{"formula": "NbP", "sg": "P-6m2", "xc": "PBE", "atomic volume [Å³ per atom]": 16.0}
{"formula": "BPO4", "sg": "P1", "xc": "MACE-MPA-0 (machine-learned potential)", "atomic volume [Å³ per atom]": 10.8, "observed": "BPO4 (P3121): volume = 9.48 Å³/atom (diffraction)"}
{"formula": "HfSnO4", "sg": "Cmmm", "case": "+1.6% biaxial strain in (010), no Poisson relaxation", "xc": "PBEsol", "E(ε) − E(0) [meV/atom]": 10.42, "mean biaxial stress (tension positive) [GPa]": 8.559}
{"formula": "ordered AlAs0.5Sb0.5", "sg": "P-4m2", "xc": "WC", "directional harmonic mean hole mass ⟨1/m_h*⟩⁻¹ [m0]": 0.189}
{"formula": "NiCrO4", "sg": "Cmcm", "case": "under uniaxial strain of -1% in the [100] direction", "xc": "CHGNet 0.3.0 (machine-learned potential)", "atomic volume [Å³ per atom]": 12.1, "observed": "unstrained NiCrO4 (Cmcm): volume = 11.51 Å³/atom (diffraction)"}
{"formula": "Mn3Co3Pt2", "sg": "P4mm", "xc": "PET-OMat-S (machine-learned potential)", "remark": "not the ground state", "compression modulus [GPa]": 149}
{"formula": "15R-SiC", "sg": "R3m", "case": "-0.5% (0001) biaxial strain", "xc": "BLYP+D3(BJ)", "electron effective mass [m0]": 0.37, "observed": "unstrained SiC (15R, R3m): electron mass = 1 m_e"}
{"formula": "YScGaN3", "sg": "Imm2", "xc": "PBE", "atomic volume [Å³ per atom]": 12.2}
{"formula": "TiPt2S2Se4", "case": "two-dimensional structure, ε = +2% along the shortest lattice translation, zero transverse strain", "xc": "r2SCAN", "remark": "doubtful: the k-points may have missed a band edge, or a crossing of bands", "electron effective mass [m0]": 1.13}
{"formula": "Al5PAs2Sb2", "sg": "Cm", "xc": "PBE", "remark": "without LO-TO splitting", "ω_max(Γ) [cm^-1]": 398}
{"formula": "YMn2Ge2C", "sg": "P4/mmm", "case": "spin-restricted", "xc": "PBE", "DOS within ~0.4 eV of E_F [states/eV per atom]": 0.773, "E − E_FM (FM-initialized reference) [meV per Mn atom]": 26.43}
{"formula": "SnSi5C4Ge2", "sg": "Cm", "case": "+0.75% (010) biaxial strain", "xc": "r2SCAN", "calculated electronic band gap [eV]": 0.00}
{"formula": "LiAgO", "sg": "P-42m", "xc": "SevenNet-0 (machine-learned potential)", "atomic volume [Å³ per atom]": 15.4}
{"formula": "Ba2HfZrO6", "sg": "Fm-3m", "case": "-3% (001) biaxial strain", "xc": "RPBE", "calculated electronic band gap [eV]": 3.40}
{"formula": "In2GaAlO6", "sg": "R3", "case": "+3% biaxial strain in the (0001) plane", "xc": "SevenNet-0 (machine-learned potential)", "E(ε) − E(0) [meV/atom]": 20.86, "mean biaxial stress (tension positive) [GPa]": 9.659}
{"formula": "Cu2InAlO4", "sg": "C2/m", "xc": "SevenNet-0 (machine-learned potential)", "formation energy from the elements [eV atom⁻¹]": -1.59}
{"formula": "SnGeSi4O12", "sg": "C2", "case": "+2% biaxial strain in the (001) plane, other dimensions held", "xc": "PBE", "E(ε) − E(0) [meV/atom]": 2.428, "mean biaxial stress (tension positive) [GPa]": 1.711}
{"formula": "Mg2Cr2Nb2O9", "sg": "C2", "xc": "PBE+U", "maximum local spin moment [Bohr magnetons]": 3.680}
{"formula": "PbHfO2S", "sg": "P4/mmm", "xc": "AM05", "atomic volume [Å³ per atom]": 17.1}
{"formula": "ordered ZnTe0.75S0.25", "sg": "P1", "xc": "Stillinger-Weber (force field)", "atomic volume [Å³ per atom]": 26.1}
{"formula": "MgZnSc4O8", "sg": "F-43m", "xc": "LDA", "calculated direct band gap [eV]": 3.404}
{"formula": "GaAlO3", "sg": "R3c", "xc": "WC", "electron effective mass [m0]": 0.33}
{"formula": "BaSrHf2O6", "sg": "P4/mmm", "case": "+1% (100) biaxial strain", "xc": "GLLB-SC", "electron effective mass [m0]": 0.56}
{"formula": "GaTe", "case": "sheet, +1% uniaxial strain in its plane, at right angles to a shortest lattice vector", "xc": "PBE+D3(BJ)", "E(ε) − E(0) [meV/atom]": 0.624, "uniaxial stress (tension positive) [N/m]": 0.568}